Computed values

Y$_3$Ru$_2$Zn$_4$ in C2/m (ε$_{biax}$ = +1% in the (001) plane) was studied in r2SCAN+D3(BJ)+SOC, where its density of states within about 0.2 eV of the Fermi energy equals 0.594 states/eV per atom.
ordered Sn$_{0.75}$Ge$_{0.25}$ in I$\bar{4}$2d was studied in DFT-r2SCAN, where its cell volume per atom equals 25.4 Å³ per atom.
γ-MnSe was studied in DFT-HSE06 (remark: not the ground state), where its magnetic moment per atom equals 2.50 μB per atom.
Within DFT-PBEsol, Pt$_4$NiCu$_3$ in P4/mmm is found to have a lattice constant a of 3.847 Å, a lattice parameter c of 7.120 Å, a density of 16.23 g/cm³, a mean nearest-neighbour distance of 2.614 Å, a shortest center-to-vertex distance in the Ni coordination polyhedron of 2.607 Å and a longest Ni–neighbour distance in the first coordination sphere of 2.720 Å.
As measured, Mg2GeO4 (spinel, Fd-3m) has an optical gap of 5.1 eV (film, spectroscopic ellipsometry). Within SCAN, Mg$_2$GeO$_4$ in I$\bar{4}$2d (ε$_{biax}$ = -3% in the (001) plane) is found to have a calculated bandgap of 3.97 eV.
VSnO4 in Pmn21 was studied in TM, where its largest local magnetic moment (spin contribution) equals 1.057 μ_B.
Nb$_3$Mo$_3$Ni$_2$ in P4mm was studied in MACE-MPA-0 (machine-learned potential), where its second-order elastic constant C$_{44}$ equals 66.31 GPa, its Poisson's ratio (Hill) equals 0.387, its longitudinal sound velocity v$_l$ (polycrystalline) equals 5.283 km/s, its transverse sound velocity v$_t$ of the polycrystalline aggregate equals 2.265 km/s and its Debye temperature (elastic) equals 305.9 K.
In experiments on La2NiO4 (Cmce), the ordered moment is 1.7 μB (for Ni, roughly, by neutron diffraction). LTO La$_2$NiO$_4$ was studied in DFT-PBEsol (remark: doubtful: it relaxed to a cell whose proportions differ from the given one's by over 8%), where its density of states within about 0.4 eV of the Fermi energy equals 0.270 states/eV per atom, its electron spin polarization in an energy window around E$_F$ equals -42.66 % and its largest local magnetic moment (spin contribution) equals 0.428 μ_B.
Ba2Mg6Si2Ge in Amm2 was studied in DFT-HSE06, where its density of states within about 0.4 eV of the Fermi energy equals 0.305 states/eV per atom.
SrPd2B2 in Fddd was studied in PET-OMat-S (machine-learned potential), where its lowest zone-center optical phonon frequency (negative if imaginary) equals 64.72 cm-1.
Within DFT-PBEsol, Rb$_2$K$_2$AuBr$_2$Cl in P2/m (ε$_{biax}$ = +3.6% in the (001) plane) is found to have a mean in-plane stress σ$_∥$ (positive = tensile) of 0.588 GPa.
Within GW (G₀W₀@HSE06), InGa$_5$BN$_7$ in R3m is found to have a calculated E$_g$ (direct) of 2.007 eV.